Simulation summary

We ran r²SCAN+rVV10 on trigonal PtTeS (P3m1) and found that its volume is 21.0 Å³ per atom. We ran hybrid DFT (HSE06) on rhombohedral YAgO₂ (R3̄m) and found that its volume is 16.5 Å³ per atom. When orthorhombic Li₃B₂H (Cmcm) is calculated with DFT (PBE), the volume is 10.4 Å³ per atom. We ran DFT (r2SCAN) on monoclinic AgIr₂S₄ (P2/m) and found that its volume is 22.1 Å³ per atom. When cubic CuBe₃ (Pm3̄n) is calculated with DFT (r2SCAN), the volume is 8.9 Å³ per atom. When monoclinic Ba₃Ti₂GeO₉ (C2) is calculated with DFT (r2SCAN), the volume is 12.5 Å³ per atom. We ran r²SCAN+rVV10 on TiO(OH)2 (Amm2) and found that its volume is 8.6 Å³ per atom. We ran DFT (r2SCAN) on triclinic Y₂Zr₃O₉ (P1) and found that its volume is 12.5 Å³ per atom. When orthorhombic Ra₈ZrSn₃O₁₆ (Immm) (spin-unpolarized) is calculated with DFT (r2SCAN), the volume is 17.5 Å³ per atom. When hexagonal ScZn₂ (P6/mmm) is calculated with DFT (r2SCAN), the volume is 17.1 Å³ per atom. When K3Na(SO4)2 (P-3m1) is calculated with hybrid DFT (HSE06), the volume is 14.9 Å³ per atom. As measured, K3Na(SO4)2 (P-3m1) has a volume of 14.59 Å³/atom (diffraction). When orthorhombic LiZn₂ (Cmcm) is calculated with DFT (r2SCAN), the volume is 13.7 Å³ per atom. We ran r²SCAN+rVV10 on cubic Pb₃GeS₄ (P2₁3) and found that its volume is 24.8 Å³ per atom. We ran r²SCAN+rVV10 on cubic CrSeI (F4̄3m) and found that its volume is 26.9 Å³ per atom. We ran DFT (r2SCAN) on Pd2CuAl3 (P-3m1) and found that its volume is 13.8 Å³ per atom. We ran DFT (PBEsol) on orthorhombic PdAsH (Imma) and found that its volume is 12.7 Å³ per atom.